{"formula": "calcium aluminum silicide (CaAlSi)", "sg": "I4_1md", "xc": "PBEsol", "a-axis length [Å]": 4.203, "cell length c [Å]": 14.61, "theoretical density [g/cm3]": 2.449, "mean distance to the closest neighbouring atom [Å]": 2.681, "shortest interatomic distance [Å]": 2.417}
{"formula": "Au2Sn2Sb", "sg": "Cmc21", "case": "Cd substituting for Sn (next to 3 Au and 1 Sb), 1 in 12", "xc": "r2SCAN", "a-axis length [Å]": 4.396, "b [Å]": 13.07, "cell length c [Å]": 9.317, "average distance from the dopant site to its 4 nearest neighbors [Å]": 2.808, "volume change per atom [%]": 0.168}
{"formula": "KNa4I5", "sg": "Immm", "case": "Cs substituting for K, 1 in 5", "xc": "r2SCAN", "a-axis length [Å]": 4.642, "b [Å]": 6.719, "cell length c [Å]": 23.48, "average distance from the dopant site to its 6 nearest neighbors [Å]": 3.606, "volume change per atom [%]": 1.794}
{"formula": "La2Ir4GeAs3", "sg": "P-4m2", "case": "Ga at the Ge position (GaGe), site fraction 1/4", "xc": "r2SCAN", "a-axis length [Å]": 4.273, "cell length c [Å]": 10.19, "average distance from the dopant site to its 4 nearest neighbors [Å]": 2.503, "volume change per atom [%]": -0.082}
{"formula": "NbWMoCo5 intermetallic", "sg": "Amm2", "xc": "r2SCAN", "a-axis length [Å]": 4.237, "b [Å]": 5.257, "cell length c [Å]": 9.007}
{"formula": "rubidium calcium thorium selenide (Rb2CaThSe4)", "sg": "P2/m", "case": "La at the Th position (LaTh), site fraction 1/4", "xc": "PBEsol", "a-axis length [Å]": 7.407, "b [Å]": 4.341, "cell length c [Å]": 8.257, "average distance from the dopant site to its 6 nearest neighbors [Å]": 2.990, "volume change per atom [%]": 0.436}
{"formula": "VSnSe4", "case": "S substituting for Se (next to 2 Sn and 1 V) in a sheet, 12.5% S", "xc": "r2SCAN", "a-axis length [Å]": 3.605, "b [Å]": 12.66, "distance between the outermost atomic planes [Å]": 3.266, "average distance from the dopant site to its 3 nearest neighbors [Å]": 2.522, "ΔA_atom/A_atom [%]": -1.157}
{"formula": "Au4AgIn3Bi2 intermetallic", "sg": "P3m1", "case": "Sn at the Bi position (SnBi) (11-fold site), site fraction 1/6", "xc": "PBEsol", "a-axis length [Å]": 4.459, "cell length c [Å]": 13.61, "average distance from the dopant site to its 11 nearest neighbors [Å]": 3.104, "volume change per atom [%]": -0.953}
{"formula": "zirconium germanide (Zr2Ge)", "case": "slab model of the (100) surface, around 10 Å in thickness", "xc": "PBEsol", "a-axis length [Å]": 3.904, "b [Å]": 7.686, "mean distance to the closest neighbouring atom [Å]": 2.779, "distance between the outermost atomic planes [Å]": 8.242}
{"formula": "cadmium zinc selenide (CdZn2Se3)", "sg": "Cc", "xc": "HSE06", "a-axis length [Å]": 7.153, "b [Å]": 12.42, "cell length c [Å]": 7.137, "theoretical density [g/cm3]": 5.325, "mean distance to the closest neighbouring atom [Å]": 2.496, "conventional unit-cell parameter β [°]": 109.2}
{"formula": "BaAu2GaAl", "sg": "Cmme", "xc": "PBEsol", "a-axis length [Å]": 6.528, "b [Å]": 6.535, "cell length c [Å]": 10.37}
{"formula": "Sn2Ge3S2Se3", "sg": "Cm", "xc": "PBEsol", "a-axis length [Å]": 13.38, "b [Å]": 3.981, "cell length c [Å]": 9.804}
{"formula": "Al4PAsSb2", "sg": "P3m1", "xc": "HSE06", "a-axis length [Å]": 4.141, "cell length c [Å]": 13.66, "theoretical density [g/cm3]": 3.744, "mean distance to the closest neighbouring atom [Å]": 2.498, "shortest interatomic distance [Å]": 2.386}
{"formula": "Gd2OS2", "sg": "P2_1/c", "xc": "PBEsol", "a-axis length [Å]": 8.239, "b [Å]": 6.933, "cell length c [Å]": 6.845, "theoretical density [g/cm3]": 6.794, "mean distance to the closest neighbouring atom [Å]": 2.463, "conventional unit-cell parameter β [°]": 99.33, "observed": "a = 8.336, b = 6.987, c = 6.923 Å (single crystal, 293 K, single-crystal X-ray diffraction, on the paper's own axes)"}
{"formula": "gallium aluminum nitride (Ga2Al3N5)", "sg": "Imm2", "case": "Cd at the Al position (CdAl) (site 2 of 2), site fraction 1/15", "xc": "r2SCAN", "a-axis length [Å]": 3.152, "b [Å]": 15.77, "cell length c [Å]": 4.421, "average distance from the dopant site to its 4 nearest neighbors [Å]": 2.162, "volume change per atom [%]": 1.792}
{"formula": "MgSc2CSb", "sg": "P2/m", "case": "B substituting for C, 1 in 6", "xc": "r2SCAN", "a-axis length [Å]": 4.357, "b [Å]": 4.584, "cell length c [Å]": 4.584, "average distance from the dopant site to its 6 nearest neighbors [Å]": 2.282, "volume change per atom [%]": 1.234}
{"formula": "magnesium thallium manganese fluoride (MgTl2MnF6)", "sg": "Fm-3m", "case": "O at the F position (OF), site fraction 1/18", "xc": "r2SCAN", "a-axis length [Å]": 8.264, "average distance from the dopant site to its 2 nearest neighbors [Å]": 1.922, "volume change per atom [%]": -1.570}
{"formula": "K2Sb2SeTe3", "sg": "P1", "case": "Bi substituting for Te (site 2 of 3), 1 in 12", "xc": "r2SCAN", "a-axis length [Å]": 6.605, "b [Å]": 6.751, "cell length c [Å]": 7.701, "average distance from the dopant site to its 4 nearest neighbors [Å]": 3.432, "volume change per atom [%]": 0.758}
{"formula": "Ba2Ti2Fe2As4O", "sg": "Fmmm", "case": "P at the As position (PAs) (next to 4 Ti), site fraction 1/12", "xc": "r2SCAN", "a-axis length [Å]": 5.656, "b [Å]": 5.660, "cell length c [Å]": 27.01, "average distance from the dopant site to its 4 nearest neighbors [Å]": 2.594, "volume change per atom [%]": -0.533}
{"formula": "Al7P4As3", "sg": "Cm", "case": "Si at the As position (SiAs) (site 1 of 3), site fraction 1/6", "xc": "r2SCAN", "a-axis length [Å]": 17.30, "b [Å]": 3.900, "cell length c [Å]": 9.664, "average distance from the dopant site to its 4 nearest neighbors [Å]": 2.444, "volume change per atom [%]": 0.221}
{"formula": "Ni2InSn intermetallic", "sg": "Pmm2", "case": "Ag at the Ni position (AgNi) (site 1 of 4), site fraction 1/12", "xc": "r2SCAN", "a-axis length [Å]": 4.399, "b [Å]": 5.293, "cell length c [Å]": 8.988, "average distance from the dopant site to its 10 nearest neighbors [Å]": 2.718, "volume change per atom [%]": 2.674}
{"formula": "Zr3GeO8", "sg": "I-42m", "xc": "HSE06", "a-axis length [Å]": 5.000, "cell length c [Å]": 10.46, "observed": "a = 5.005, c = 10.55 Å (neutron diffraction)"}
{"formula": "zirconium titanium nitride (Zr3TiN4)", "sg": "I4/mmm", "case": "O at the N position (ON) (next to 1 Ti and 5 Zr), site fraction 1/16", "xc": "r2SCAN", "a-axis length [Å]": 4.519, "cell length c [Å]": 9.028, "average distance from the dopant site to its 6 nearest neighbors [Å]": 2.345, "volume change per atom [%]": 0.173}
{"formula": "zirconium tin selenide (ZrSn3Se8)", "sg": "P-1", "case": "Bi at the Sn position (BiSn) (site 1 of 2), site fraction 1/6", "xc": "r2SCAN+rVV10", "a-axis length [Å]": 3.829, "b [Å]": 6.695, "cell length c [Å]": 13.02, "average distance from the dopant site to its 6 nearest neighbors [Å]": 2.832, "volume change per atom [%]": 1.542}